cubic Pd2Si in Fm-3m
functional: GGA-PBEsol
DOS within ~0.2 eV of EF: 0.579 states/eV per atom
Fermi-surface average of vF: 5.594 10⁵ m/s
direction-averaged Drude plasma frequency: 6.773 eV
orientation-averaged ρλ product: 7.985 10⁻¹⁶ Ω m²
structural energy difference relative to the P-62m form: 98.83 meV per atom
expt.: Pd2Si (P-62m): plasma energy = 2.8 eV (Drude fit to optical constants)

rutile-type RuO2
functional: r2SCAN+SOC
DOS within ~0.2 eV of EF: 0.505 states/eV per atom

Ta3WN4 in P-6m2
functional: SCAN
DOS within ~0.2 eV of EF: 0.274 states/eV per atom

hexagonal YTaB4 in P6/mmm
functional: DFT-LDA
DOS within ~0.2 eV of EF: 0.143 states/eV per atom

orthorhombic Ge7C in Pmm2
functional: SCAN
DOS within ~0.2 eV of EF: 0.055 states/eV per atom

cubic PtIrCu2 in Fm-3m
functional: r²SCAN
DOS within ~0.2 eV of EF: 1.654 states/eV per atom
Fermi-surface average of vF: 2.442 10⁵ m/s

rhombohedral MgCu4S3Te2 in R3m
functional: r2SCAN+SOC
DOS within ~0.2 eV of EF: 0.734 states/eV per atom

cubic MgRuIrGa in F-43m
functional: DFT-LDA
DOS within ~0.2 eV of EF: 0.828 states/eV per atom
Fermi-surface average of vF: 5.094 10⁵ m/s